Calculated properties

crystal; symmetry; system; method; remark; highest Γ-point phonon frequency [cm-1]; observed
orthorhombic Lu3O4ScTe3; Amm2, #38; -; SevenNet-l3i5 (machine-learned potential); without LO-TO splitting; 439; -
cubic AuNSn3; Pm-3m, #221; -; hybrid DFT (HSE06); without LO-TO splitting; 154; -
AlGe2Sb; I-42d; +1.6% biaxial strain in the (001) plane; hybrid DFT (HSE06); without LO-TO splitting; 360; -
trigonal Ga5InSb6; P3m1, #156; under biaxial strain of -1% in the (10-10) plane; DFT (PBEsol); without LO-TO splitting; 219; -
monoclinic ordered Sn0.5Ge0.25Si0.25; C2, #5; +1.2% uniaxial deformation along [100]; DFT (PBEsol); without LO-TO splitting; 424; -
Zn2Cu; P4/nmm; -1.2% biaxial strain in the (001) plane; PET-OMat-S (machine-learned potential); without LO-TO splitting; 208; -
D0a Cu3Ti; -; -; EAM (force field); without LO-TO splitting; 284; -
ZrO2; P42/nmc; +4.5% shear strain between [100] and [001]; DFT (PBEsol); without LO-TO splitting; 643; unstrained ZrO2 (tetragonal, P42/nmc): highest zone-centre phonon 648 cm⁻¹ (powder, Raman spectroscopy)
AgTeF6; Fm-3m; -; DFT (LDA); without LO-TO splitting; 488; -
rhombohedral CdO; R3m, #160; -; DFT (r2SCAN); without LO-TO splitting; 460; CdO (rocksalt, Fm-3m): highest zone-centre phonon 262 cm⁻¹ (infrared measurements)
orthorhombic ordered TiSi0.5Ge0.5; Cmmm, #65; -; DFT (PBEsol); without LO-TO splitting; 363; -
monoclinic MoO2S2Tl2; C2/c, #15; -; DFT (PBEsol); without LO-TO splitting; 850; -
cubic CoGeMnZr; F-43m, #216; lattice parameters set to TiMnCoGe values; DFT (r2SCAN); without LO-TO splitting; 311; -
monoclinic Cd4Mg2SSe4Te; C2/m, #12; -; DFT (PBEsol); without LO-TO splitting; 241; -
hexagonal BeRbSb; P-6m2, #187; -; PET-OMAD-S (machine-learned potential); without LO-TO splitting; 484; -
orthorhombic InO4Sb; Cmcm, #63; -; MACE-MPA-0 (machine-learned potential); without LO-TO splitting; 754; -
tetragonal As4GaIn4N; I-4, #82; -; DFT (r2SCAN); without LO-TO splitting; 481; -
CrB; Cmcm; +2.25% shear strain between [001] and [010]; CHGNet 0.3.0 (machine-learned potential); without LO-TO splitting; 525; -
rhombohedral La2STe2; R-3m, #166; -; vdW-DF-C09; without LO-TO splitting; 209; -
tetragonal AlAu6Pd; I4/mmm, #139; -; DFT (PBEsol); without LO-TO splitting; 221; -
ScHfSbO6; P312; -; SevenNet-0+D3(BJ) (machine-learned potential); without LO-TO splitting; 650; -
pyrite-type GeN2; Pa-3; -; DFT (r2SCAN); without LO-TO splitting; 984; -
BeGePAs; I212121; -; DFT (r2SCAN); without LO-TO splitting; 569; -
tetragonal CaNiRhSi2; I-4m2, #119; -1.2% uniaxial deformation along [110]; DFT (r2SCAN); without LO-TO splitting; 383; -
monoclinic CsGaSe2; C2/c, #15; at a pressure of 1.5 GPa; DFT (PBEsol); without LO-TO splitting; 289; -
tetragonal IrTa2; I4/mmm, #139; -; DFT (r2SCAN); without LO-TO splitting; 193; -
tetragonal FeNb5; P4/mmm, #123; +1.6% biaxial (001) strain at constant perpendicular cell length; DFT (PBEsol); without LO-TO splitting; 231; -
tetragonal BaSi3Zn; I4mm, #107; -; DFT (PBEsol); without LO-TO splitting; 331; -
Mg2Hg4STe5; P3m1; -; DFT (PBEsol); without LO-TO splitting; 352; -
BaGa3Al; I4mm; -; DFT (PBEsol); without LO-TO splitting; 283; -
anti-NiAs-type NNb; -; -; DFT (r2SCAN); without LO-TO splitting; 665; -
AuLaO2; R-3m; -; PET-MAD-S 1.6 (machine-learned potential); without LO-TO splitting; 636; -